DFT results

We ran DFT (r2SCAN) on AlBP2 in P-4m2 and found that its electron band mass is 0.45 mₑ.
We ran DFT (PBEsol) on full-Heusler ScPd$_2$Sn and found that its a-axis length is 6.496 angstrom, its density is 9.124 g/cm3 and its average nearest-neighbor distance is 2.813 angstrom. As measured, it has a = 6.502 Å (polycrystal, powder X-ray diffraction).
When LaAgSb2 in P4/nmm (at 2 GPa) is calculated with DFT (PBEsol), the a-axis length is 4.349 angstrom, the unit-cell edge length c is 10.50 angstrom, the density is 8.200 g/cm3, the average nearest-neighbor distance is 2.985 angstrom, the distance from silver to the closest atom in its first coordination shell is 2.829 angstrom and the maximum first-shell Ag–neighbour separation r$_{max}$ is 3.075 angstrom. Experiment gives LaAgSb2 (tetragonal layered, P4/nmm) at ambient pressure a = 4.394, c = 10.868 Å (single crystal, 240 K, single-crystal X-ray diffraction).
We ran DFT (r2SCAN) on RuTi in Pm$\bar{3}$m (with the lattice vectors of RuAl) and found that its λ$_{ep}$ is 0.131 and its electron mean free path at room temperature is 40.88 nm.